GGA-PBE run on Ga2AlP3 (C222, #21) finished: maximum first-shell bond length around aluminum = 2.380 Å
revPBE run on NbCoAl2 (I-4m2, #119) finished: mean density of states in a window of roughly ±0.2 eV centred on EF = 0.799 states/eV per atom, mean Fermi velocity ⟨vF⟩ = 2.554 10⁵ m/s
RPBE run on La2FeAlO6 (C2/m, #12) finished: largest local magnetic moment (spin contribution) = 4.042 μB
GGA-PBEsol run on In2GaN3 (P3m1) finished: bulk modulus B = 147 GPa
r²SCAN run on KNaNiF4 (Fmm2, #42), at 2.5 GPa finished: net magnetization = 0.00 μ_B/atom
PBE+D3(BJ) run on ordered In0.25Ga0.75Sb (R3m, #160), at 4 GPa finished: atomic volume = 28.3 A^3/atom
SevenNet-l3i5 (machine-learned potential) run on Pb2CGe (P3m1, #156) finished: ΔHf = 0.97 eV atom⁻¹
r2SCAN+rVV10+SOC run on rocksalt PbSe (Fm-3m, #225), started as R3m finished: ΔE (vs. Cmcm phase) = -25.17 meV per atom
GGA-PBEsol run on PtAu (R-3m) finished: ΔHf = 0.03 eV atom⁻¹
GGA-PBE run on ordered In0.5Al0.5P (P3m1, #156), +1% biaxial strain in the (0001) plane finished: strain energy per atom = 2.176 meV per atom, half-trace of the in-plane stress tensor (compression negative) = 1.467 GPa
r²SCAN run on TaSiC2 (P-4m2, #115) finished: atomic volume = 12.4 A^3/atom
rVV10 run on VSnSe4 (P2/m, #10), -4.5% uniaxial strain along [010] finished: a = 5.998 Å, lattice parameter b = 3.459 Å, cell length c = 6.891 Å, ρ_calc = 5.651 g/cm3, ⟨dNN⟩ = 2.574 Å, minimum first-shell distance around V = 2.530 Å
optB88-vdW run on TiSnTaSe6, atomically thin sheet (remark: doubtful) finished: work function Φ = 5.72 eV
HSE run on Ge2Sb2STe4 (Cm, #8) finished: calculated min. direct gap = 0.647 eV
rSCAN run on alpha-quartz SiO2 (P3_121, #152) (remark: doubtful: it includes the strain energy of another functional's geometry) finished: ΔHf = -2.95 eV atom⁻¹; vs observed: formation enthalpy = -910.6 kJ/mol (298.15 K, CODATA key value)
TPSS run on Sr2NbSnO6 (P4/mmm, #123) (remark: doubtful: it includes the strain energy of another functional's geometry) finished: ΔHf = -2.53 eV atom⁻¹
PBE0@PBE run on HfZrSiGeO8 (I-4, #82) finished: calculated min. direct gap = 7.038 eV
GGA-PBE run on HfTiZr2S8 (I-42m, #121) finished: ΔHf = -1.26 eV atom⁻¹
PET-OMat-S (machine-learned potential) run on cubic BaSi2 (P4132) finished: atomic volume = 25.9 A^3/atom; vs observed: BaSi2 (P-3m1): volume = 25.20 Å³/atom (diffraction)
r²SCAN run on 1:2 ordered perovskite Ba3ZnTa2O9 finished: ΔHf = -3.14 eV atom⁻¹
PET-OMat-S (machine-learned potential) run on WS2, atomically thin sheet, +0.8% uniaxial strain in its plane, at right angles to a shortest lattice vector finished: minimum optical phonon frequency ω_min at the Γ point (imaginary modes negative) = 285.5 1/cm
GGA-PBEsol run on HgZnSeTe (P2), -3% biaxial strain in the (001) plane finished: atomic volume = 24.3 A^3/atom
GGA-PBE run on SnSb7 (R-3, #148) finished: mean density of states in a window of roughly ±0.2 eV centred on EF = 0.475 states/eV per atom
PET-OMat-S (machine-learned potential) run on Au4BN2Cl (P4/mmm, #123) (remark: without LO-TO splitting) finished: top zone-centre optical mode = 1412 1/cm